First-principles data

## ScNiAs [F-43m], -1.5% biaxial strain in the (001) plane
PET-OMat-S (machine-learned potential) results
volume per atom: 16.2 Å³/atom

## GeSi2 [I-4m2], -3% biaxial strain in the (001) plane
Tersoff (force field) results
volume per atom: 20.2 Å³/atom

## LuAl [Pm-3m], +1.6% uniaxial strain along [001]
SCAN+rVV10 results
volume per atom: 20.7 Å³/atom

## tetragonal BeSnSb2 [I-42d, No. 122]
PET-OMAD-S (machine-learned potential) results
volume per atom: 27.5 Å³/atom

## rhombohedral NaScCuAgCl6 [R3, No. 146]
HSE06 results
volume per atom: 23.9 Å³/atom

## monoclinic CdZn2SeTe2 [P2, No. 3], +2.4% uniaxial strain along [010]
SCAN+rVV10 results
volume per atom: 25.5 Å³/atom

## trigonal Sn2S2SeTe [P3m1, No. 156], +1% uniaxial strain along [1-100]
HSE06+D3(BJ) results
volume per atom: 24.4 Å³/atom

## cubic CoNi [Pm-3m, No. 221]
r²SCAN results
volume per atom: 11.0 Å³/atom

## orthorhombic NbW3 [Immm, No. 71], at 8 GPa
r²SCAN results
volume per atom: 15.9 Å³/atom

## rhombohedral SrCu2Ag3 [R3m, No. 160]
PBEsol+D3(BJ) results
volume per atom: 17.5 Å³/atom

## Si [Ia-3]
r²SCAN results
volume per atom: 18.3 Å³/atom
observed: volume = 18.26 Å³/atom (diffraction)

## trigonal BaIrSnO6 [P312, No. 149]
LDA results
remark: not the ground state; doubtful
volume per atom: 15.0 Å³/atom

## Zn2Pb2SeS3 [Pm]
SevenNet-0 (machine-learned potential) results
volume per atom: 25.5 Å³/atom

## trigonal LaMn2O6 [P-31m, No. 162]
r²SCAN results
volume per atom: 12.1 Å³/atom

## orthorhombic EuIr2Ge2 [Fmmm, No. 69]
PBEsol results
volume per atom: 17.9 Å³/atom

## orthorhombic IrPdSi2 [Pmc2_1, No. 26]
TM results
volume per atom: 14.3 Å³/atom

## rhombohedral Sn4SSeTe2 [R3m, No. 160]
PBEsol results
volume per atom: 27.8 Å³/atom

## CoNi3 [C2/m]
EAM (force field) results
volume per atom: 11.0 Å³/atom

## Rb2SrO2 [P-3m1]
SevenNet-l3i5 (machine-learned potential) results
volume per atom: 26.9 Å³/atom

## alpha-GeTe [R3m], -0.8% biaxial strain in the (10-10) plane
PBEsol results
volume per atom: 25.9 Å³/atom
observed: unstrained GeTe (Fm-3m): volume = 27.16 Å³/atom (diffraction)

## trigonal RbLiZnTe2 [P3m1, No. 156]
optB86b-vdW results
volume per atom: 30.7 Å³/atom

## MgO2 [Pa-3], -3% biaxial strain in the (001) plane
optB88-vdW results
volume per atom: 9.2 Å³/atom

## tetragonal HfZrSn2Se8 [I-4m2, No. 119]
LDA results
volume per atom: 26.5 Å³/atom

## monoclinic Ga2S2Se [Cc, No. 9], -3% biaxial strain in the (001) plane
r²SCAN results
volume per atom: 22.2 Å³/atom

## triclinic NaSr2InI2Br4 [P1, No. 1], at 2 GPa
MACE-MPA-0 (machine-learned potential) results
volume per atom: 34.3 Å³/atom

## orthorhombic InGa5Sb6 [Pmm2, No. 25]
PBEsol results
volume per atom: 29.5 Å³/atom

## hexagonal Na2AgAuSe2 [P-6m2, No. 187]
HSE06 results
volume per atom: 23.1 Å³/atom

## monoclinic Ba2SrPbTe2S2 [P2/m, No. 10]
vdW-DF-cx results
volume per atom: 34.5 Å³/atom

## HfCuSn [F-43m]
HISS+SOC results
volume per atom: 19.4 Å³/atom

## hexagonal WTi3C4 [P-6m2, No. 187]
AM05 results
volume per atom: 10.5 Å³/atom

## LaRuIrP2 [I-4m2]
PBEsol results
volume per atom: 17.4 Å³/atom

## triclinic Y2Cl2I3Br [P1, No. 1]
r²SCAN+D3(BJ) results
volume per atom: 39.0 Å³/atom